Computed values

With DFT-LDA, we obtain for anatase HfO₂ a volume of 14 Å3/atom. In experiments on HfO2 (P21/c), the volume is 11.53 Å³/atom (diffraction).